Simulation summary

When Ti₂MnFe (P4/mmm) (+1.5% biaxial strain in the (001) plane) is calculated with CHGNet 0.3.0 (machine-learned potential) (remark: without LO-TO splitting), the highest optical phonon frequency at Γ is 272 1/cm. When B₄N₃P (Cm) (+2.4% shear strain between [010] and [100]) is calculated with PBEsol, the direction-averaged hole mass mh (harmonic mean) is 0.340 mₑ, the E_strained − E_unstrained is 2.999 meV atom⁻¹ and the shear component of the stress tensor is 5.505 GPa. When Sn5SeTe4 (R-3m) (+1% biaxial strain in the (0001) plane, other dimensions held) is calculated with PBEsol, the E_strained − E_unstrained is 1.976 meV atom⁻¹ and the average in-plane stress (tensile positive) is 1.048 GPa. We ran r2SCAN on L12 PdCu3 (Pm-3m) and found that its cell length a is 3.673 Å, its theoretical density is 9.954 g/cm³, its average nearest-neighbor distance ⟨dNN⟩ is 2.597 Å, its shortest Cu nearest-neighbour distance is 2.597 Å and its longest Cu–neighbour distance in the first coordination sphere is 2.597 Å. When PdCu3 (Pm-3m) is measured, a = 3.65 Å (L1_2). We ran PW91 on Sr₂TiNbSe₆ (P4/mmm) (remark: doubtful) and found that its density of electronic states g(E) within roughly 0.2 eV on either side of the Fermi level is 0.357 states/eV per atom. When BaCaCr2O6 (P4/mmm) (-3% biaxial strain in the (001) plane) is calculated with PBEsol (remark: not the ground state), the cell length a is 3.713 Å, the cell parameter along the c axis is 7.822 Å, the theoretical density is 5.810 g/cm³, the average nearest-neighbor distance ⟨dNN⟩ is 2.030 Å, the shortest Ca nearest-neighbour distance is 2.625 Å and the longest Ca–neighbour distance in the first coordination sphere is 2.626 Å. We ran PBEsol on an atomically thin sheet of platinum diselenide (PtSe₂) (+2% uniaxial strain in its plane, at right angles to a shortest lattice vector) and found that its average nearest-neighbor distance ⟨dNN⟩ is 2.500 Å, its thickness d from the bottommost to the topmost atom is 2.563 Å, its shortest Pt nearest-neighbour distance is 2.500 Å, its longest Pt–neighbour distance in the first coordination sphere is 2.513 Å and its lateral strain ε_lat (in-plane) is -0.545 %. When HfTi₂Nb₂N₅ (R3m) is calculated with SevenNet-0 (machine-learned potential), the formation energy from the elements is -1.45 eV atom⁻¹. When karrooite (magnesium dititanate) is calculated with PBEsol, the mean atomic volume is 11.3 Å3/atom. Experimentally, it has a volume of 11.37 Å³/atom (diffraction). When an atomically thin sheet of ordered In₀.₅Ga₀.₅S (on the lattice of InGaSe2) is calculated with HSE06@PBE (remark: doubtful), the ionization potential (IP) is 6.64 eV. When Ge2CO2 (I-4m2) (+0.5% biaxial strain in the (001) plane) is calculated with PBE+D3(BJ), the strain perpendicular to the (001) plane is -0.787 %. We ran SevenNet-l3i5 (machine-learned potential) on Sr₂ScTaO₆ (Amm2) (+3.6% shear strain between [001] and [100]) and found that its E_strained − E_unstrained is 3.616 meV atom⁻¹ and its shear component of the stress tensor is 2.344 GPa.